DFT results

KBi2 (P63/mmc) | r2SCAN | formation energy: -0.32 eV/atom
FrRbHfF6 (P3m1) | r2SCAN | volume: 19.1 Å³/atom
beta-OsP4 | r2SCAN+rVV10 | net magnetic moment: 0.00 μB/atom
Ti3Rh3Sb2As (Imm2) | HSE06 | theoretical band gap: 1.50 eV
Ca2Ag (Pnma) | r2SCAN | formation energy: -0.22 eV/atom
HgIn2SeS3 (P2_1/m) | r2SCAN+rVV10 | formation energy: -0.59 eV/atom
Cs3PaO4 (C2) | r2SCAN | net magnetic moment: 0.00 μB/atom
Bi3O2Cl2F3(001) surface (P-1) | r2SCAN+rVV10 | ionization energy: 7.52 eV
LiVF6 (C2/m) | r2SCAN | volume: 12.7 Å³/atom
La2NiMnO6 (I4/m) | r2SCAN+U | largest atomic moment: 2.73 μB | magnetisation: 0.50 T | lead of parallel spins over the best other order: 29 meV per magnetic atom; vs experimental value: La2NiMnO6 (P21/c): net moment 0.495 μB/atom (roughly, at 5 K, from the saturation magnetisation, on a polycrystal); La2NiMnO6 (double perovskite): ordered moment 3 μB (ceramic, for Mn, neutron diffraction)
Ca2MnO3 (Fddd) | HSE06 | formation energy: -2.60 eV/atom
Cs3RbSrCl6 (R-3c) | r2SCAN+rVV10 | formation energy: -2.49 eV/atom